| Formula | Symmetry | System | Method | Remark | Highest-frequency Γ mode without LO–TO splitting [cm^-1] | expt. |
|---|---|---|---|---|---|---|
| tantalum tungsten nitride TaW3N4 | Cmm2 | - | SevenNet-l3i5 (machine-learned potential) | without LO-TO splitting | 581 | - |
| tantalum tetratelluride | P4/mcc | - | PET-OMat-S (machine-learned potential) | without LO-TO splitting | 177 | - |
| ordered PbSe0.8Te0.2 | R3m | - | GGA-PBEsol | without LO-TO splitting | 164 | - |
| magnesium cadmium zinc sulfide MgCdZn2S4 | P-42m | -2% biaxial strain parallel to (001) | DFT-LDA | without LO-TO splitting | 386 | - |
| Zn-Pd-Au compound ZnPdAu6 | I4/mmm | in the CdPdAu6 lattice | GGA-PBEsol | without LO-TO splitting | 166 | - |
| ordered ZrIn0.5Al0.5 | P4/mmm | -0.5% biaxial strain parallel to (100) | DFT-LDA | without LO-TO splitting | 319 | - |
| Na4AuBr3 | Cmmm | - | GAM | without LO-TO splitting | 188 | - |
| Ir-Pt compound Ir5Pt3 | P4/mmm | in the Ir5Rh3 lattice | HSE | without LO-TO splitting | 227 | - |
| tantalum disulfide | P-3m1 | in the TaSe2 lattice | r²SCAN+D3(BJ) | without LO-TO splitting | 357 | unstrained TaS2 (2H, P63/mmc): highest zone-centre phonon 404 cm⁻¹ (single crystal, 300 K, Raman spectroscopy) |
| Zn4LaCd | P4/mmm | - | GGA-PBEsol | without LO-TO splitting | 153 | - |
| tin cadmium sulfide SnCdS2 | P3m1 | - | PET-MAD-S 1.6 (machine-learned potential) | without LO-TO splitting | 300 | - |
| LaZnSi | P-6m2 | +3% biaxial strain in the (0001) plane, other dimensions held | GGA-PBEsol | without LO-TO splitting | 282 | - |
| Ag2HgGeSe2Te2 | Fmm2 | uniaxial [100] strain of +1.5% | SG4 | without LO-TO splitting | 237 | - |
| ilmenite-type ZnTiO3 | R-3 | +2.4% biaxial strain in the (0001) plane | r²SCAN | without LO-TO splitting | 674 | - |
| BSi2As | I-42d | +0.75% biaxial strain parallel to (001) | HSE | without LO-TO splitting | 760 | - |
| La-Rh compound La2Rh | R-3m | - | PET-OMat-S (machine-learned potential) | without LO-TO splitting | 126 | - |